{"compound": "Ti₄SnGeAs₂Te₄", "space_group": "I-42m", "system": "at 3 GPa", "method": "BEEF-vdW", "volume [Å³ per atom]": 20.2}
{"compound": "LaScSe3", "space_group": "Pnma", "method": "DFT-PBEsol", "volume [Å³ per atom]": 24.9}
{"compound": "NbFeNiSi₂", "space_group": "I-4m2", "method": "DFT-r2SCAN", "volume [Å³ per atom]": 12.7}
{"compound": "Ag6TeSe6", "space_group": "R-3m", "method": "r2SCAN+SOC", "volume [Å³ per atom]": 24.2}
{"compound": "NbTaSi₂C₄", "space_group": "P3m1", "system": "-2.4% axial strain in the [11-20] direction", "method": "optB88-vdW", "volume [Å³ per atom]": 12.3}
{"compound": "Sc2YAlN4", "space_group": "P3m1", "method": "DFT-HSE06", "volume [Å³ per atom]": 13.8}
{"compound": "Na2La4Ta2S11O", "space_group": "P1", "system": "at 1.5 GPa", "method": "PET-OMat-S (machine-learned potential)", "volume [Å³ per atom]": 22.3}
{"compound": "HfZrTiSe₆", "space_group": "P312", "system": "at 2 GPa", "method": "rVV10", "volume [Å³ per atom]": 23.6}
{"compound": "Au₂AsPSe₈", "space_group": "C2", "method": "DFT-PBEsol", "volume [Å³ per atom]": 25.9}
{"compound": "Cu2MnTiS2Se2", "space_group": "Fmm2", "method": "DFT-r2SCAN", "remark": "not the ground state", "volume [Å³ per atom]": 20.8}
{"compound": "Ga₂AsN", "space_group": "Cm", "method": "HISS", "volume [Å³ per atom]": 15.9}
{"compound": "Pb2SnSe3", "space_group": "Pmmn", "method": "DFT-HSE06", "volume [Å³ per atom]": 28.7}
{"compound": "Ba₂MgO₂Cl₂", "space_group": "C2/m", "method": "DFT-PBEsol", "volume [Å³ per atom]": 22.0}
{"compound": "SnTiGe₂Te₂", "space_group": "P4mm", "system": "-1.2% axial strain in the [001] direction", "method": "rev-vdW-DF2", "volume [Å³ per atom]": 22.7}
{"compound": "Mo₂RhCo", "space_group": "Pmmm", "method": "PET-OMat-S (machine-learned potential)", "volume [Å³ per atom]": 13.9}
{"compound": "cubic calcium hexafluorozirconate", "method": "PET-MAD-S 1.6 (machine-learned potential)", "volume [Å³ per atom]": 19.4}
{"compound": "SrCuIn2Ge", "space_group": "I4mm", "method": "DFT-PBEsol", "volume [Å³ per atom]": 22.4}
{"compound": "MoGe", "space_group": "P2₁3", "method": "DFT (LDA)", "volume [Å³ per atom]": 14.8}
{"compound": "Na₃TlI₄", "space_group": "Cmmm", "method": "DFT-r2SCAN", "volume [Å³ per atom]": 36.6}
{"compound": "LuScSe2", "space_group": "R3m", "method": "PET-MAD-S 1.6 (machine-learned potential)", "volume [Å³ per atom]": 21.3}
{"compound": "BaCaZn₂Si₂", "space_group": "P-3m1", "method": "PET-OMAD-S (machine-learned potential)", "volume [Å³ per atom]": 22.9}
{"compound": "Cd₂HgSe₃", "space_group": "P-4m2", "method": "Stillinger-Weber (force field)", "volume [Å³ per atom]": 27.8}
{"compound": "Ti4PdAg", "space_group": "Cmmm", "method": "EAM (force field)", "remark": "doubtful: it relaxed to a cell whose proportions differ from the given one's by over 8%", "volume [Å³ per atom]": 17.5}
{"compound": "BaSrZnO₂Br₂", "space_group": "Cm", "method": "MS-PBEl", "volume [Å³ per atom]": 24.8}
{"compound": "Gd₃ScO", "space_group": "Pm-3m", "system": "under biaxial strain of -2.4% in the (001) plane", "method": "DFT-HSE06", "remark": "not the ground state", "volume [Å³ per atom]": 24.2}
{"compound": "MnP-type nickel monosilicide", "space_group": "Pnma", "system": "under biaxial strain of +1% in the (100) plane", "method": "DFT-r2SCAN", "volume [Å³ per atom]": 12.0, "observed": "unstrained NiSi (Pnma): volume = 12.09 Å³/atom (diffraction)"}
{"compound": "Pt2CuIn", "space_group": "I4/mmm", "method": "LAK", "volume [Å³ per atom]": 16.2}
{"compound": "Cr₅Ru₃", "space_group": "P4/mmm", "method": "DFT (LDA)", "volume [Å³ per atom]": 11.8}
{"compound": "AgZnScSe₃", "space_group": "Cm", "method": "r2SCAN+D3(BJ)", "volume [Å³ per atom]": 25.5}
{"compound": "VPt₂Al", "space_group": "Fm-3m", "method": "DFT-r2SCAN", "volume [Å³ per atom]": 14.8}
{"compound": "CsCl-type ruthenium monosilicide", "method": "DFT-PBEsol", "volume [Å³ per atom]": 12.4}
{"compound": "Zr₄GaSi", "space_group": "I422", "method": "DFT-r2SCAN", "volume [Å³ per atom]": 19.9}